Task: estimate the DFT-LDA result for GaAl2N3 (I-4m2) (uniaxially strained by -4.5% along [001], zero transverse strain).
Answer: theoretical minimum direct band gap 3.700 eV
Experiment gives GaAl2N3 (alloy, P63mc) a band gap of 4.87 eV (film, optical transmittance and reflectance).

Q: What does DFT (r2SCAN) give for Ga3PSb2 (Pmm2)?
A: The formation energy per atom is -0.3 eV per atom.

Task: estimate the DFT (r2SCAN) result for V2Se3 (R-3c) (remark: not the ground state; doubtful; without LO-TO splitting).
Answer: top zone-centre optical mode 306 cm-1

Task: estimate the DFT (PBEsol) result for MgSbSe2I (C2/m) (+1.6% uniaxial strain along [100], other dimensions held).
Answer: static dielectric constant κ 28

Task: estimate the HISS+SOC result for stannite-type Cu2HgSiTe4.
Answer: theoretical bandgap energy 1.0 eV

Q: What does DFT (r2SCAN) give for gamma''-NbNi3 (uniaxially strained by +2% along [001], zero transverse strain) (remark: without LO-TO splitting)?
A: The top zone-centre optical mode is 238 cm-1.

Task: estimate the HSEsol result for Li2Sn2BrCl5 (P1).
Answer: theoretical bandgap energy 4.2 eV

Q: What does DFT (PBEsol) give for NaY2AgSe4 (P2/m) (-2% [010] uniaxial strain)?
A: The strain energy Es is 2.478 meV/atom and the uniaxial stress (tension positive) is -1.670 GPa.

Q: What does hybrid DFT (HSE06) give for Cs3TlF4 (R3m)?
A: The volume per atom is 27 A^3/atom.

Task: estimate the DD-r2SCANH result for Sn2Ge3S2Te3 (Cm) (+1% uniaxial strain along [100]).
Answer: theoretical minimum direct band gap 0.858 eV

Task: estimate the r2SCAN+D3(BJ) result for Mg2La2Sb2N (I4/mmm).
Answer: volume per atom 24 A^3/atom

Q: What does DFT (r2SCAN) give for ordered YHf0.25Zr0.75Sb (C2/m)?
A: The formation energy per atom is -0.9 eV per atom.